Compound, Space group, Case, Functional, Result, measured
δ′-dititanium nitride, #141, +1.2% uniaxial strain along [001], OFR2, V/N 12.6 Å^3/atom, unstrained Ti2N (I41/amd): volume = 12.58 Å³/atom (diffraction)
Sc6Sn2As, P-62m, -, PET-MAD-S 1.6 (machine-learned potential), enthalpy of formation -0.78 eV per atom, -